[PET-OMat-S (machine-learned potential)] ZrPtSi2 [Pmn21, no. 31], -2.4% biaxial strain in the (010) plane: strain energy Es = 14.20 meV/atom, mean biaxial stress (tension positive) = -5.956 GPa
[PBE+D3(BJ)] AlS [P63mc]: volume per atom = 21.4 A^3/atom
[DFT (r2SCAN)] AlP [F-43m, no. 216], on the lattice of AlAs: calculated minimum vertical band gap = 2.949 eV [observed: unstrained AlP (F-43m): smallest direct gap 3.62 eV]
[DFT (LDA)] arsenolite (As2O3) [Fd-3m]: volume per atom = 14.7 A^3/atom [observed: volume 16.98 Å³/atom (diffraction)]